| compound | symmetry | experiment | functional | result |
|---|---|---|---|---|
| Ag-Sn compound Ag3Sn | P6_3/mmc, No. 194 | Ag3Sn (Pmmn): volume 18.49 Å³/atom (diffraction) | DFT (r2SCAN) | volume 18.8 Å³/atom |
| mercury | Im-3m, No. 229 | Hg (solid, R-3m): Young's modulus 27.4 GPa (83 K) | DFT (r2SCAN) | shear modulus 3 GPa; Young's modulus 9 GPa |
| niobium osmium antimonide NbOsSb | F-43m, No. 216 | - | DFT (r2SCAN) | bulk modulus 196 GPa |
| LiCaO | P42/mmc | - | r2SCAN, for the best-conducting or the mean polarisation | energy of the lowest plasmon for the best-conducting or the mean polarisation 1.02 eV |
| Li-Ta-Co compound LiTaCo2 | Fm-3m, No. 225 | - | DFT (r2SCAN) | density 10.15 g/cm³; energy above competing phases 126 meV/atom; cohesive energy 4.72 eV/atom; states at Fermi level 0.34 per eV per atom |
| nitrosyl fluoride | Pnma, No. 62 | - | hybrid DFT (HSE06) | calculated band gap 4.81 eV |
| MgSi(BO3)2 | R-3, No. 148 | - | HSE06+D3 | calculated least direct gap 8.14 eV; density 3.52 g/cm³; energy above competing phases 48 meV/atom |
| NaSrHgBi | F-43m | - | r2SCAN with spin-orbit coupling | band gap with spin-orbit coupling in r2SCAN 0.32 eV |